Computed values

| crystal | symmetry | system | functional | remark | result | measured |
|---|---|---|---|---|---|---|
| TlCu3S2 | C2/m | - | r²SCAN | - | V/N 18.0 Å3/atom | - |
| tetragonal intermetallic Ti5Ni3 | P4/mmm, No. 123 | - | r²SCAN | - | C33 168.3 GPa; C44 67.78 GPa; Poisson's ratio (Voigt–Reuss–Hill average) 0.352; polycrystalline longitudinal sound velocity 6.019 km s⁻¹; vt (polycrystal) 2.878 km s⁻¹; Debye temperature from elastic constants 397.6 K | - |
| orthorhombic calcium gold phosphide (CaAuP) | Amm2, No. 38 | - | HISS | - | V/N 21.0 Å3/atom | CaAuP (P63/mmc): volume 20.47 Å³/atom (diffraction) |
| orthorhombic Ga2AlSbAs2 | C222, No. 21 | - | PET-MAD-S 1.6 (machine-learned potential) | - | formation enthalpy 0.05 eV per atom | - |
| rhombohedral barium osmium bismuth oxide (Ba2OsBiO6) | R-3, No. 148 | pressure: 6 GPa | GGA-PBEsol | not the ground state | V/N 14.5 Å3/atom | - |
| trigonal intermetallic Pt2CuAl3 | P-3m1, No. 164 | - | GGA-PBEsol | - | electronic density of states near the Fermi level (within about 0.2 eV) 0.214 states/eV per atom; GH 55.16 GPa; Young's modulus (Voigt–Reuss–Hill average) 149.8 GPa; C11 279.0 GPa; C12 138.2 GPa; C13 112.5 GPa | - |
| rhombohedral Cd4ZnS4Se | R3m, No. 160 | - | r²SCAN | without LO-TO splitting | highest Γ-point phonon frequency 320 cm^-1 | - |
| cubic intermetallic HfPdCuIn | F-43m, No. 216 | biaxial ε∥ = +3%, (110) plane | LDA (VWN) | - | electronic density of states near the Fermi level (within about 0.2 eV) 0.419 states/eV per atom; average Fermi velocity 4.947 10⁵ m/s | - |
| monoclinic potassium mercury oxide (K6Hg3O) | C2/m, No. 12 | - | SevenNet-l3i5 (machine-learned potential) | - | formation enthalpy -0.49 eV per atom | - |
| trigonal scandium indium yttrium nitride (Sc3In2YN6) | P-3m1, No. 164 | - | r²SCAN | - | calculated density 6.034 g/cm³; average nearest-neighbor distance ⟨dNN⟩ 2.289 Å; length of lattice vector a 3.282 Å; lattice parameter c 15.86 Å; average of the 6 shortest interatomic distances from the Y site 2.383 Å | - |
| trigonal calcium aluminum carbide (CaAl2C2) | P-3m1, No. 164 | - | optPBE-vdW | - | C13 47.60 GPa; C33 236.2 GPa; C44 102.6 GPa; Poisson's ratio (Voigt–Reuss–Hill average) 0.162; polycrystalline longitudinal sound velocity 9.502 km s⁻¹; vt (polycrystal) 6.035 km s⁻¹ | - |
| SrNiCuSi | P-6m2 | - | SCAN+rVV10 | - | electronic density of states near the Fermi level (within about 0.2 eV) 0.441 states/eV per atom | - |
| InGa6P7 | I-4m2 | - | evGW@r2SCAN | - | theoretical Eg (direct) 2.082 eV | - |
| tetragonal ordered In0.8Ga0.2P | I-4, No. 82 | - | optB86b-vdW | - | CBM effective mass 0.05 m_0 | - |
| orthorhombic scandium silicide (ScSi2) | Cmcm, No. 63 | - | r²SCAN | - | calculated density 3.327 g/cm³; average nearest-neighbor distance ⟨dNN⟩ 2.571 Å; length of lattice vector a 3.740 Å; lattice parameter b 14.71 Å; lattice parameter c 3.669 Å; average of the 10 shortest interatomic distances from the Sc site 2.818 Å | - |
| rhombohedral silver sodium tin bromide (AgNaSn2Br6) | R3, No. 146 | - | r²SCAN | - | theoretical Eg (direct) 3.030 eV | - |
| orthorhombic intermetallic Ir3Zn | Cmmm, No. 65 | - | vdW-DF-cx | - | V/N 14.0 Å3/atom | - |
| trigonal intermetallic MgAu2ZnAl | P3m1, No. 156 | - | HSE06 | - | theoretical band-gap energy 0.00 eV | - |
| rhombohedral Cd4MnSeTe4 | R3m, No. 160 | - | HSE12s | not the ground state | net magnetic moment μ 0.50 μ_B/atom | - |
| orthorhombic LaInO3 | Pnma | - | HSE06 | - | theoretical band-gap energy 4.32 eV | - |
| Mg2Si | Fm-3m | +3% biaxial strain in the (110) plane | B3LYP | - | theoretical Eg (direct) 2.447 eV; total energy per atom referenced to zero strain 14.94 meV/atom; average in-plane stress (σxx + σyy)/2 (tensile > 0) 3.507 GPa | unstrained Mg2Si (Fm-3m): smallest direct gap 2.17 eV |
| tetragonal intermetallic Hf4PdCu | P4/mmm, No. 123 | - | LAK | - | V/N 19.7 Å3/atom | - |
| hexagonal intermetallic Mg3Sc3Cu2 | P-62m, No. 189 | - | HSE06 | - | V/N 20.5 Å3/atom | - |
| tetragonal intermetallic TaAu | P4/mmm, No. 123 | - | GGA-PBEsol | - | formation enthalpy -0.08 eV per atom | - |
| LaZnGe | P4/nmm | - | HSE06 | - | electronic density of states near the Fermi level (within about 0.2 eV) 0.798 states/eV per atom; C11 55.23 GPa; C12 43.74 GPa; C13 43.73 GPa; C33 96.95 GPa; C44 26.60 GPa | - |
| InGa2N3 | Imm2 | +2% biaxial strain in the (100) plane | LDA | - | theoretical Eg (direct) 0.575 eV | - |
| Ca4GeSe5 | I4 | - | r²SCAN | - | formation enthalpy -1.87 eV per atom | - |
| RaNiBr6 | R-3m | - | r²SCAN | - | calculated density 5.292 g/cm³; average nearest-neighbor distance ⟨dNN⟩ 2.536 Å; length of lattice vector a 9.989 Å; lattice parameter c 8.324 Å; average of the 6 shortest interatomic distances from the Ni site 2.412 Å | - |
| beta1-Cu3Al | Fm-3m | - | HSE06 | without LO-TO splitting | highest Γ-point phonon frequency 281 cm^-1 | - |
| trigonal lithium yttrium sulfide (LiYS2) | P-3m1, No. 164 | - | PET-OMAD-S (machine-learned potential) | - | C44 14.10 GPa; Poisson's ratio (Voigt–Reuss–Hill average) 0.264; polycrystalline longitudinal sound velocity 4.941 km s⁻¹; vt (polycrystal) 2.798 km s⁻¹; Debye temperature from elastic constants 341.5 K | - |
| monoclinic CaPbCdO2Cl2 | Cm, No. 8 | - | GGA-PBEsol | - | average high-frequency dielectric constant 4.354; direction-averaged n(0) 2.087 | - |
| rhombohedral aluminum telluride (AlTe) | R3m, No. 160 | - | HSE06+D3(BJ) | - | theoretical band-gap energy 1.48 eV | - |